Simulation summary

- Ti2Pt2S7Se (space group Cm, monoclinic): PET-OMat-S (machine-learned potential) heat of formation -0.78 eV per atom
- Nd2NiO4 (space group I4/mmm, tetragonal), P = 9 GPa: DFT-PBE (remark: not the ground state) calculated bandgap energy 0.00 eV
- VSiC2 (space group P63mc), -0.75% uniaxial strain along [1-100]: DFT-r2SCAN average transverse strain 0.170 %
- BaSrPt2O6 (space group P-6m2), at 5 GPa: DFT-r2SCAN a 5.460 Å, lattice parameter c 5.439 Å, D_calc 8.408 g/cm^3, average nearest-neighbour interatomic distance 2.169 Å, shortest Sr nearest-neighbour distance 2.731 Å, d_max from Sr to its first coordination shell 2.731 Å
- double perovskite La2CrFeO6 (space group R-3, rhombohedral), uniaxial strain ∥ [0001]: -3%: DFT-PBE (remark: not the ground state) average transverse strain 0.805 %
- strontium cerate (SrCeO3) (space group P3m1, trigonal), (0001) plane strained biaxially by -3%, remaining dimensions unchanged: DFT-PBE lowest optical phonon frequency at Γ (imaginary shown as negative) 114.4 1/cm, average ε∞ 5.649, directionally averaged long-wavelength refractive index 2.377, signed birefringence (nε − nω) -0.192
- Ni2Pt2GeSi3 (space group Pm, monoclinic), under uniaxial strain of +1.6% in the [010] direction, other dimensions fixed: DFT-PBE average nearest-neighbour interatomic distance 2.386 Å, shortest Si nearest-neighbour distance 2.361 Å, d_max from Si to its first coordination shell 2.882 Å
- tantalum carbide (TaC) (space group P-6m2, hexagonal), in the unit cell of TaN: DFT-PBEsol N(E) within ~0.2 eV of EF 0.713 states/eV per atom, mean carrier speed at the Fermi energy 4.192 10⁵ m/s
- GeSi5N8 (space group Pm, monoclinic), strained +1.12% in shear between [001] and [010]: PBE0@PBE calculated lowest direct band-gap energy E_dir 6.375 eV
- BiSbS3, 2D form, uniaxial ΔL/L0 = +1.5% along the in-plane direction orthogonal to a shortest lattice vector: DFT-r2SCAN calculated bandgap energy 0.99 eV
- ZnSnO2 (space group P4mm, tetragonal), P = 2 GPa: r²SCAN+D3(BJ) cell volume per atom 15.6 A^3/atom
- HfSiC2 (space group P3m1): DFT-PBE a 3.314 Å, lattice parameter c 16.70 Å, D_calc 7.228 g/cm^3, average nearest-neighbour interatomic distance 1.997 Å
- silver chloride (AgCl) (space group P63mc, hexagonal): B3PW91 calculated bandgap energy 2.59 eV; vs observed: AgCl (rock-salt, Fm-3m): band gap = 3.2 eV (300 K, indirect)
- Al2Cu (space group P-3m1, trigonal): DFT (LDA) N(E) within ~0.2 eV of EF 0.232 states/eV per atom, mean carrier speed at the Fermi energy 10.67 10⁵ m/s
- LiGaO2 (space group P4/mmm), +1.6% uniaxial strain along [001]: DFT (LDA) me* 0.20 mₑ
- AgCu2Sn (space group Pmm2, orthorhombic), uniaxial strain ∥ [001]: -0.75%: DFT-PBEsol d_max from Ag to its first coordination shell 2.997 Å, average transverse strain 0.275 %
- TiCo2NiSi2 (space group Pmc21): DFT-PBEsol heat of formation -0.60 eV per atom
- Sc2GaBi3 (space group P-6m2, hexagonal): DFT-PBE a 4.660 Å, lattice parameter c 9.207 Å, D_calc 7.543 g/cm^3, average nearest-neighbour interatomic distance 2.997 Å, shortest Bi nearest-neighbour distance 3.001 Å, d_max from Bi to its first coordination shell 3.219 Å
- CdSb2TiS6 (space group R3, rhombohedral): DFT-PBE calculated bandgap energy 0.82 eV
- SrPbGe2O6 (space group P4/mmm), +2.25% uniaxial strain along [001]: SevenNet-0 (machine-learned potential) strain energy 3.077 meV per atom, uniaxial tensile stress (negative in compression) 3.683 GPa
- alpha-quartz SiO2 (space group P3221), +0.75% biaxial strain in the (11-20) plane: HSE03 calculated lowest direct band-gap energy E_dir 7.695 eV; vs observed: unstrained SiO2 (P42/mnm): optical gap = 8.75 eV (single crystal, 290 K, optical absorption threshold)
- wurtzite cadmium selenide (space group P63mc, hexagonal), (0001) in-plane biaxial strain of +0.8%: PET-MAD-S 1.6 (machine-learned potential) cell volume per atom 29.1 A^3/atom; vs observed: unstrained CdSe (P63mc): volume = 28.05 Å³/atom (diffraction)
- CuSbF4 (space group Cmmm, orthorhombic), P = 6 GPa: DFT (LDA) (remark: doubtful) N(E) within ~0.2 eV of EF 0.509 states/eV per atom
- TaMnFe4 (space group P-6m2, hexagonal): DFT-PBEsol net spin moment 1.63 μ_B/atom